| crystal | space group | case | theory | remark | result | experimental value |
|---|---|---|---|---|---|---|
| Ag2FeGeS4 | I-4 | - | DFT-r2SCAN | without LO-TO splitting | highest optical phonon frequency at Γ 367 cm-1 | - |
| Ag3In(PO4)2 | C2/m, monoclinic | conduction-band electrons | r2SCAN + SOC | - | thermoelectric power at 900 K and a carrier density of 1e+18 cm⁻³ -532 μV/K; thermoelectric power at 900 K and a carrier density of 1e+19 cm⁻³ -336 μV/K; thermoelectric power at 900 K and a carrier density of 1e+20 cm⁻³ -154 μV/K | - |
| Be2SnSiAs4 | I-4 | - | r2SCAN + SOC | The undoped crystal's own electrons and holes change the coefficient by 10 μV/K or more up to 10¹⁸ per cm³ at 900 K, and the second set's often at heavier doping and lower temperature too. Those values hang on the gap, and on giving electrons and holes the same relaxation time. r2SCAN usually makes a gap too narrow. HSE06 gives these bands a gap of 1.20 eV | undoped Seebeck coefficient α at 600 K (scattering rate ∝ DOS) -132 μV/K; undoped Seebeck coefficient α at 900 K (scattering rate ∝ DOS) -134 μV/K | - |
| YCu3V4O12 | C2/m, monoclinic | - | r2SCAN+U | - | calculated band-gap energy 0.00 eV | - |
| 3R-molybdenum sulfide selenide | R3m, rhombohedral | - | r2SCAN+rVV10 | - | heat capacity per unit mass at 300 K 0.318 J/(g K) | - |
| double perovskite Cs2NaCeCl6 | - | - | r2SCAN+U | - | heat of formation -2.46 eV atom⁻¹ | formation enthalpy = -2389 kJ/mol (ideal cryolite (elpasolite), cubic, single crystal, 298 K, solution calorimetry with thermochemical cycle) |
| Ba2Mn2OSe2F2 | I4/mmm, tetragonal | absolute temperature 300 K | DFT-r2SCAN | - | lattice contribution to the thermal conductivity 2.3 W/(m·K); κ_L (isotopically pure) 2.3 W/(m·K); lattice thermal conductivity at a grain size of 100 nm 1.9 W/(m·K); thermal diffusivity α (lattice only) 1.2 mm²/s; isochoric heat capacity per unit volume 1.95 MJ/(m³ K); specific-heat-weighted anharmonic phonon linewidth in percent of frequency 3.3 | - |
| ordered Hf0.875Ti0.125O2 | P1, triclinic | - | DFT-r2SCAN | signs depend on the cell's orientation | piezoelectric strain constant d21 0.4 pC/N; piezoelectric strain constant d22 6.8 pC/N; piezoelectric strain constant d23 14.4 pC/N; piezoelectric strain constant d24 14.2 pC/N; piezoelectric strain constant d25 -11.2 pC/N; piezoelectric strain constant d26 -1.0 pC/N | - |
| Nb12MoO33 | P1, triclinic | - | DFT-r2SCAN | signs depend on the cell's orientation | EO coefficient r51 -0.01 pm/V; EO coefficient r43 0.01 pm/V; EO coefficient r13 0.01 pm/V; EO coefficient r22 -0.01 pm/V; EO coefficient r23 -0.01 pm/V; EO coefficient r33 0.00 pm/V | - |
| NiAl2O4 (nickel aluminate) | P4122, tetragonal | - | r2SCAN+U | - | cell volume per atom 9.3 A^3/atom | - |
| K2SnBr6 | P4/mnc | - | r2SCAN+rVV10 | has imaginary modes | most imaginary phonon frequency -19 cm-1; highest lattice vibrational frequency 236 cm-1; ω_LO,max at Γ 236 cm-1 | - |
| Sr(OH)Br (strontium hydroxide bromide) | C2/m, monoclinic | - | DFT-r2SCAN | - | wavenumber of the most intense infrared band 584 cm-1; highest infrared intensity among the vibrational modes 299 km/mol; total infrared intensity 1091 km/mol; largest ω_LO among the polar modes 3793 cm-1 | - |
| Cs2Pb(NO3)2Cl2 | I41/amd | - | DFT-r2SCAN | - | rms displacement of Cl along c at 298 K 0.185 angstrom; rms displacement of Cl perpendicular to c at 298 K 0.178 angstrom; rms displacement of O along c at 298 K 0.180 angstrom; rms displacement of O perpendicular to c at 298 K 0.183 angstrom | - |
| Bi6Cr2O15 | Ccc2, orthorhombic | - | DFT-r2SCAN | - | C44 14.9 GPa; C55 17.3 GPa; C66 26.5 GPa | - |
| K2LiBO3 | C2, monoclinic | absolute temperature 300 K | DFT-r2SCAN | - | wavenumber below which modes carry 50% of the heat in a polycrystal with 100 nm grains 62 cm-1; wavenumber below which modes carry 90% of the heat in a polycrystal with 100 nm grains 190 cm-1 | - |
| monoclinic gallium(III) sulfide | - | - | DFT-r2SCAN | - | main Raman peak position 226 cm-1; area percentage of the strongest Raman peak 50; scattering efficiency per unit path length and solid angle of the strongest Raman peak 1100 ×10⁻⁹ per cm per sr; total Raman scattering efficiency 2200 ×10⁻⁹ per cm per sr; average ion-clamped dielectric constant 5.47 | Ga2S3 (γ, F-43m): electronic permittivity = 5.8 (298 K, infrared reflectivity) |
| P2Te2O9 | Cc, monoclinic | hole carriers | HSE06 + SOC | - | thermoelectric power at 900 K and a carrier density of 1e+18 cm⁻³ 786 μV/K; thermoelectric power at 900 K and a carrier density of 1e+19 cm⁻³ 588 μV/K; thermoelectric power at 900 K and a carrier density of 1e+20 cm⁻³ 389 μV/K; thermoelectric power at 900 K and a carrier density of 1e+21 cm⁻³ 192 μV/K | - |
| Ir3Si | I4/mcm, tetragonal | - | DFT-r2SCAN | without LO-TO splitting | highest optical phonon frequency at Γ 433 cm-1 | - |
| Y3Ga5O12 | Ia-3d | - | DFT-r2SCAN | - | high-frequency relative permittivity 3.84; ε_ion 8.70; refractive index n 1.96; n_max − n_min 0.000; normal-incidence reflectivity from ε_∞ 0.105; electronic dipole polarizability 26.9 Å³ per formula unit | electronic permittivity = 3.72 (garnet), refractive index = 1.91 (garnet, at 1060 nm) |
| HfMnSi | Pnma, orthorhombic | - | DFT-r2SCAN | - | percentage lattice strain Δa/a at 1% volume dilatation 0.33; relative change in lattice constant b (%) for a volume expansion of 1% 0.30; percentage change in lattice constant c for a volume change of 1% 0.37 | - |
| ZrGeSeS3 | Cmc21, orthorhombic | absolute temperature 300 K | r2SCAN+rVV10 | - | κ_L,a 22 W/(m·K); lattice thermal conductivity along the b axis 1.6 W/(m·K); κ_L,c 5.6 W/(m·K) | - |
| Cu2BeSnTe4 | I-4 | - | r2SCAN+rVV10 and r2SCAN | signs depend on the cell's orientation | piezoelectric stress constant (e14) 0.02 C/m²; piezoelectric stress constant (e15) -0.06 C/m²; piezoelectric stress constant (e31) -0.02 C/m²; piezoelectric stress constant (e36) -0.09 C/m² | - |
| Zr2Pd2InBi | I-42d | at 300 K | DFT-r2SCAN | - | κ_L,a 7.7 W/(m·K); lattice thermal conductivity along the b axis 7.7 W/(m·K); κ_L,c 7.4 W/(m·K) | - |
| MgHg2Cd2Se5 | I-4m2 | - | r2SCAN+rVV10 and r2SCAN | - | wavenumber of the most intense infrared band 136 cm-1; highest infrared intensity among the vibrational modes 725 km/mol; total infrared intensity 2159 km/mol; largest ω_LO among the polar modes 313 cm-1 | - |
| ZnBe2S3 | Fdd2, orthorhombic | - | DFT-r2SCAN | - | effective LO phonon energy ħω_LO 61 meV | - |
| Gd2CuO4 (gadolinium cuprate) | Cmce, orthorhombic | absolute temperature 300 K | DFT-r2SCAN | - | κ_L,a 5.1 W/(m·K); lattice thermal conductivity along the b axis 7.3 W/(m·K); κ_L,c 8.4 W/(m·K) | - |
| Bi2OSe2 | P4/nmm, tetragonal | hole carriers | r2SCAN + SOC | The undoped crystal's own electrons and holes change the coefficient by 10 μV/K or more up to 10¹⁹ per cm³ at 600 K and up to 10²⁰ at 900 K, and the second set's often at heavier doping and lower temperature too. Those values, of which some even have their sign reversed, hang on the gap, and on giving electrons and holes the same relaxation time. r2SCAN usually makes a gap too narrow. HSE06 gives these bands a gap of 0.48 eV | thermoelectric power at 600 K and a carrier density of 1e+18 cm⁻³ 4 μV/K; thermoelectric power at 600 K and a carrier density of 1e+19 cm⁻³ 310 μV/K; thermoelectric power at 600 K and a carrier density of 1e+20 cm⁻³ 165 μV/K; thermoelectric power at 600 K and a carrier density of 1e+21 cm⁻³ 89 μV/K | - |
| CdSnAsP | I212121, orthorhombic | - | r2SCAN and r2SCAN+rVV10 | - | largest ω_LO among the polar modes 336 cm-1 | - |
| triclinic tungsten trioxide | - | conduction-band electrons | HSE06 + SOC | - | thermoelectric power at 900 K and a carrier density of 1e+18 cm⁻³ -659 μV/K; thermoelectric power at 900 K and a carrier density of 1e+19 cm⁻³ -461 μV/K; thermoelectric power at 900 K and a carrier density of 1e+20 cm⁻³ -263 μV/K; thermoelectric power at 900 K and a carrier density of 1e+21 cm⁻³ -89 μV/K | - |
| Ba2AlSbO6 | Fm-3m, cubic | - | DFT-r2SCAN | - | average static dielectric constant 16.0; mean energy ⟨ħω⟩ of the polar phonon modes 72 meV; mean phonon frequency 41 meV | - |
| wurtz-stannite Cu2CdSiS4 | - | conduction-band electrons | r2SCAN + SOC | - | thermoelectric power at 300 K and a carrier density of 1e+18 cm⁻³ -308 μV/K; thermoelectric power at 300 K and a carrier density of 1e+19 cm⁻³ -133 μV/K; thermoelectric power at 300 K and a carrier density of 1e+20 cm⁻³ -37 μV/K | - |
| TiNbO4 | Cm | - | DFT-HSE06 | - | high-frequency relative permittivity 7.34; refractive index n 2.71; n_max − n_min 0.647; normal-incidence reflectivity from ε_∞ 0.212; electronic dipole polarizability 10.9 Å³ per formula unit | - |